PBE+U predicts that FeRuCa3O6 (No. 167) has a magnetization M of 0.55 μ_B/atom.
r²SCAN predicts that D03 GaFe3 has a magnetization M of 1.91 μ_B/atom.
AM05 gives PtFe (No. 221) (remark: not the ground state) a magnetization M of 1.72 μ_B/atom. In the lab, PtFe (P4/mmm) shows a net moment of 1.7 μB/atom.
vdW-DF gives V2HfWO8 (No. 65) (spins alternating (001) planes) a magnetization M of 0.00 μ_B/atom.